Calculated properties

Calculations on a (001)-oriented surface of potassium tetrafluoropalladate(II) (I4/mmm, #139) (t$_{film}$ = 19.2 Å) with PBE yield a work function of 3.01 eV. Calculations on a thin (001)-oriented layer of cobalt monosilicide (around 9 angstroms thick, outermost cobalt swapped out for nickel) with PBEsol yield a work function of 4.75 eV. Calculations on the PdHfSi(001) surface (Pnma, #62) (t$_{film}$ = 7.5 Å) with r2SCAN yield a work function of 3.88 eV. Experimentally, Y (P63/mmc) has a work function of 3.1 eV (photoelectric measurement). Calculations on the (10-11) surface of hcp Y (P63/mmc) (8.2 Å film) with WC yield a work function of 3.21 eV. With PBEsol, we obtain for the tetragonal NdRh2Si2(1 0 0) surface (I4/mmm) (6.0 Å thick layer) a work function of 4.10 eV. Calculations on a thin (10$\bar{1}$0)-oriented layer of niobium hemicarbide (thickness: approx. 11 Å) with PBE yield a work function of 3.24 eV. With BLYP, we obtain for the (10-10) surface of Ta2NbC3 (P-3m1) (10.9 Å film) a work function of 3.96 eV. With revPBE, we obtain for a thin (111)-oriented layer of elemental rhodium (thickness: approx. 9 Å) a work function of 4.97 eV. Calculations on the ordered ZrSi$_{0.5}$Ge$_{0.5}$(100) surface (Pmn2$_{1}$, #31) (t$_{film}$ = 11.5 Å) with PBE yield a work function of 3.51 eV. Calculations on the (010) surface of NbW (Cmme) (9.2 Å film) with PBE yield a work function of 4.59 eV. As measured, C (graphene, P63/mmc) has a work function of 4.6 eV (monolayer). With rev-vdW-DF2, we obtain for a 2D sheet of carbon (R$\bar{3}$m, #166) (2-layer slab) a work function of 4.41 eV. With PBE, we obtain for the Zr$_{2}$HfN$_{3}$(110) surface (I4/mmm, #139) (t$_{film}$ = 9.1 Å) a work function of 1.85 eV. With LDA, we obtain for a 2D sheet of VTaSnS$_{6}$ (P312, #149) (2-layer slab) (remark: doubtful: the cells may differ in a second way, such as a distortion that only some of them made, so their differences needn't come from the stated change) a work function of 5.75 eV. In the lab, MoSi2 (I4/mmm) shows a work function of 4.73 eV. Calculations on the tetragonal moly disilicide(001) surface (t$_{film}$ = 3.9 Å) with PBEsol yield a work function of 4.42 eV. Calculations on the Al$_{2}$Cu$_{2}$AgNi(110) surface (P4mm, #99) (t$_{film}$ = 6.4 Å) with AM05 yield a work function of 4.46 eV. With PBE, we obtain for a (100) film of Ni2GeSi (about 9 Å thick) a work function of 4.58 eV.